Computed values

formula	space group	system	theory	result	measured
WMoS2Se2	Cm	+0.8% uniaxial strain parallel to [010]	PBE+D3(BJ)	lattice parameter a 12.58 Å; unit-cell edge length b 3.242 Å; lattice parameter c 5.564 Å; density 7.434 g/cm3; mean nearest-neighbor separation 2.446 Å; shortest S–neighbor distance in the first coordination shell 2.402 Å	-
NaHo4Co10P10	I4/m	-	DFT (PBE)	lattice parameter a 8.559 Å; lattice parameter c 9.353 Å	-
K3S2O	P3	under biaxial strain of +1.6% in the (0001) plane	DFT (PBE)	lattice parameter a 8.387 Å; lattice parameter c 5.472 Å; density 1.967 g/cm3; mean nearest-neighbor separation 2.290 Å; shortest K–neighbor distance in the first coordination shell 2.689 Å; longest K–neighbour distance in the first coordination sphere 2.765 Å	-
Ni2Si	Pnma	-	DFT (PBEsol)	lattice parameter a 4.905 Å; unit-cell edge length b 3.708 Å; lattice parameter c 7.005 Å; density 7.585 g/cm3; mean nearest-neighbor separation 2.302 Å	a = 7.061, b = 4.992, c = 3.741 Å (orthorhombic Co2Si-type, 300 K, Pbnm setting, powder x-ray diffraction, on the paper's own axes), density 7.4 g/cm³ (orthorhombic, 298 K)